First-principles data

Calculations on tetragonal AgCu2Ni (#139) with DFT-PBE yield an average band velocity magnitude at EF of 5.876 10⁵ m/s.
With DFT (LDA), we obtain for B1 lanthanum antimonide ((001)-plane biaxial strain: -2%) an average band velocity magnitude at EF of 5.821 10⁵ m/s, an E_strained − E_unstrained of 14.99 meV/atom and a ⟨σ∥⟩ (tension positive) of -3.822 GPa.
With DFT-r2SCAN, we obtain for Ag (Fm-3m) an average band velocity magnitude at EF of 14.66 10⁵ m/s.
Calculations on cubic AgCuPt (#216) with DFT-PBEsol (remark: doubtful) yield an average band velocity magnitude at EF of 3.685 10⁵ m/s.
With DFT-PBE, we obtain for AuCu3-type In3Y (#221) (at p = 8 GPa) (remark: doubtful) an average band velocity magnitude at EF of 6.838 10⁵ m/s.
Calculations on tetragonal Hg2Ir (#123) with WC (remark: doubtful) yield an average band velocity magnitude at EF of 7.179 10⁵ m/s.
Calculations on hcp Re (P63/mmc) with PBE+rVV10L (remark: doubtful) yield an average band velocity magnitude at EF of 5.024 10⁵ m/s.
Calculations on hexagonal ordered Hf0.5Zr0.5N (#187) with DFT-PBE (remark: doubtful) yield an average band velocity magnitude at EF of 4.630 10⁵ m/s.
With DFT-PBE, we obtain for cubic Ga2GeLi (#225) (remark: doubtful) an average band velocity magnitude at EF of 6.882 10⁵ m/s.
With DFT-PBE, we obtain for tetragonal AlCuTi2 (#99) (at the lattice parameters of Ti2RuCu) an average band velocity magnitude at EF of 2.523 10⁵ m/s.
With vdW-DF-cx, we obtain for L12 Pd3Ti (#221) (-0.8% uniaxial deformation along [001]) an average band velocity magnitude at EF of 2.531 10⁵ m/s, an E_strained − E_unstrained of 0.554 meV/atom and a σ_uniaxial (tensile > 0) of -1.558 GPa.
Calculations on cubic rhenium trioxide (#221) (biaxially strained by -3% in the (111) plane, cell otherwise fixed) with DFT-r2SCAN yield an average band velocity magnitude at EF of 9.503 10⁵ m/s, an isotropically averaged Drude plasma energy of 6.199 eV, an intraband plasma energy for polarisation parallel to the basal plane of 6.147 eV, a free-carrier plasma energy in the c direction of 6.299 eV, a direction-averaged ρλ of 12.35 10⁻¹⁶ Ω m² and a ρλ perpendicular to the c-axis of 12.50 10⁻¹⁶ Ω m². When ReO3 (Pm-3m) is measured, the plasma energy is 5.5 eV (by Drude analysis of optical data, on a bulk sample). When unstrained ReO3 (Pm-3m) is measured, the plasma energy is 5.5 eV.
Calculations on hexagonal CuZn (#194) with rev-vdW-DF2 (remark: doubtful) yield an average band velocity magnitude at EF of 9.973 10⁵ m/s.
With revTPSS, we obtain for hcp lanthanum (biaxially strained by -2.25% in the (10-10) plane, cell otherwise fixed) (remark: doubtful) an average band velocity magnitude at EF of 3.140 10⁵ m/s.